Calculated properties

MnNiSSe [Pmc21] | RPBE | magnetic moment: 0.76 μB/atom
K3Re2OBr10 [I4/mmm], -1% uniaxial strain along [001] | GGA-PBEsol | magnetic moment: 0.19 μB/atom
NaV4Fe3O12 [R-3] | PBE+U | magnetic moment: 0.75 μB/atom
InCrO3 [R3c], +2% biaxial strain in the (11-20) plane | DFT-LDA | magnetic moment: 0.60 μB/atom
ordered VW$_{0.5}$Mo$_{0.5}$S$_4$ [No. 187] | LDA+U | magnetic moment: 0.17 μB/atom
InNi$_2$O$_6$Sb [No. 146], (0001) biaxial strain, ε = +1% | PW91+U | magnetic moment: 0.00 μB/atom
Fe5Ni3 [Cmmm], +2.4% biaxial strain in the (100) plane | GGA-PBE | magnetic moment: 1.43 μB/atom [measured: unstrained Fe0.625Ni0.375 (alloy): saturation moment per atom 1.914 μB (2 K, mean moment, mainly fcc)]
CrO$_4$V [No. 31] | AM05 | magnetic moment: 0.50 μB/atom
AgAlCoIr [No. 216] | GGA-PBE | magnetic moment: 0.31 μB/atom
CoPdPt [No. 44], using the FeCoPd cell parameters | GGA-PBEsol | magnetic moment: 0.85 μB/atom
Fe3Ni2 [Immm] | PW91 | magnetic moment: 1.79 μB/atom [measured: Fe0.6Ni0.4 (alloy, Fm-3m): saturation moment per atom 1.673 μB (5 K, SQUID magnetometry)]
Mn3Co6Ga2Ge [P-3m1], -3% uniaxial strain along [11-20] | GGA-PBE (remark: doubtful) | magnetic moment: 1.09 μB/atom
Fe3Co5 [Pmm2] | PW91 | magnetic moment: 1.96 μB/atom
Zr2Fe12P7 [P-6] | GGA-PBE | magnetic moment: 0.05 μB/atom
AgCo$_3$ [No. 47] | r²SCAN | magnetic moment: 1.40 μB/atom
Co$_7$FeNi$_8$ [No. 69] | GGA-PBE | magnetic moment: 1.25 μB/atom